1. hexagonal As₂O₅ (arsenic pentoxide) (#194): rev-vdW-DF2 cell volume per atom 16.3 A^3/atom; vs measured: As2O5 (P212121): volume = 12.07 Å³/atom (diffraction)
2. monoclinic Co7 Ti2 (#12): r²SCAN (remark: doubtful) cell volume per atom 12.0 A^3/atom